DFT results

We ran DFT (PBEsol) on Pd2B in Pnnm (at 4 GPa) and found that its atomic volume is 12 Å^3/atom. Measurements on Pd2B (Pnnm) at ambient pressure find a volume of 12.47 Å³/atom (diffraction). We ran PET-MAD-S 1.6 (machine-learned potential) on SnCdAs2 in Ama2, #40 and found that its atomic volume is 28 Å^3/atom. We ran DFT (PBEsol) on Hg3MgS4 in R3m, #160 and found that its atomic volume is 25 Å^3/atom. We ran r2SCAN+D3(BJ) on C16H20Te2 in P-1, #2 and found that its atomic volume is 10 Å^3/atom. We ran DFT (PBEsol) on InAuCa in Pnma, #62 (pressurized to 3 GPa) and found that its atomic volume is 22 Å^3/atom. In the lab, InAuCa (Pnma) at ambient pressure shows a volume of 23.72 Å³/atom (diffraction). When NbTe3 in Cmcm, #63 is calculated with vdW-DF-cx, the atomic volume is 26 Å^3/atom. We ran DFT (PBEsol) on ZnIr4Ca2Si3 in P-4m2, #115 and found that its atomic volume is 17 Å^3/atom. We ran r2SCAN meta-GGA on ZnSn4Te5 in I4/mmm, #139 and found that its atomic volume is 31 Å^3/atom. We ran HSEsol on TaGeW2Si2 in Amm2 (at 15 GPa) and found that its atomic volume is 14 Å^3/atom. When TiRu4Ta3 in I4/mmm, #139 is calculated with HSE06 hybrid DFT, the atomic volume is 15 Å^3/atom. When wurtzite ZnS in P6_3mc, #186 ((11-20) biaxial strain, ε = -1.5%) is calculated with DFT (PBEsol), the atomic volume is 19 Å^3/atom. In the lab, unstrained ZnS (P63mc) shows a volume of 19.81 Å³/atom (diffraction). When AgLiKF6 in P-31c, #163 is calculated with DFT (PBEsol), the atomic volume is 15 Å^3/atom. We ran HSE06 hybrid DFT on SrCaTe4 in P4/nbm (-0.8% uniaxial strain along [110]) and found that its atomic volume is 33 Å^3/atom. We ran r2SCAN meta-GGA on Y2O3 in R-3c and found that its atomic volume is 15 Å^3/atom. Experiment gives Y2O3 (Ia-3) a volume of 15.07 Å³/atom (298 K, diffraction). When Au2Pt3Ti in Cmmm, #65 is calculated with HISS, the atomic volume is 16 Å^3/atom. When TiIrCu4 in F-43m (+2.4% biaxial strain in the (001) plane) is calculated with HISS, the atomic volume is 13 Å^3/atom. We ran DFT (PBEsol) on LiReO4 in I41cd and found that its atomic volume is 15 Å^3/atom. In the lab, LiReO4 (P-1) shows a volume of 14.47 Å³/atom (diffraction). We ran EAM (force field) on Al2Co4MoTa in P4/mmm, #123 ((001) biaxial strain, ε = +0.75%) and found that its atomic volume is 14 Å^3/atom. When Ag3Zn4 in I4/mmm, #139 is calculated with r2SCAN meta-GGA, the atomic volume is 15 Å^3/atom. We ran r2SCAN meta-GGA on MnNa2TeO6 in R3, #146 (without spin polarization) and found that its atomic volume is 12 Å^3/atom. When ZrHfS2Se2 in P2/m, #10 is calculated with r2SCAN+D3(BJ), the atomic volume is 24 Å^3/atom. When SnAl4GeTe2 in I-4, #82 (uniaxially strained by -1.2% along [110]) is calculated with HSE06 hybrid DFT, the atomic volume is 28 Å^3/atom. When Li5La in F-43m, #216 is calculated with BEEF-vdW, the atomic volume is 23 Å^3/atom. We ran DFT-LDA on Ge2TiSiO8 in Pmmm, #47 and found that its atomic volume is 9 Å^3/atom.